Calculated properties

formula  symmetry  case  theory  remark  highest optical phonon frequency at Γ [1/cm]  expt.
BeCdSi2P4  I-4  -  PET-MAD-S 1.6 (machine-learned potential)  without LO-TO splitting  527  -
ZnCuSr2O4  P4/mmm, tetragonal  +2% biaxial strain in the (001) plane  CHGNet 0.3.0 (machine-learned potential)  without LO-TO splitting  634  -
RhRu  Pm-3m  on the lattice of RhAl  HSE06  without LO-TO splitting  184  -
MgGa5  P-62m  -  PBEsol  without LO-TO splitting  214  -
FeB-type HfSi  Pnma  +1.5% biaxial strain in the (100) plane  PBEsol  without LO-TO splitting  394  -
NbTl3O4  Imm2, orthorhombic  at 6 GPa  r2SCAN  without LO-TO splitting  857  -
copper diphosphide (CuP2)  P21/c, monoclinic  -  PBEsol  without LO-TO splitting  488  CuP2 (monoclinic, P21/c): highest zone-centre phonon = 496 cm⁻¹ (film, 300 K, Raman)
barium hexafluorosilicate (BaSiF6)  R-3m, rhombohedral  +1% uniaxial strain along [0001]  r2SCAN  without LO-TO splitting  714  -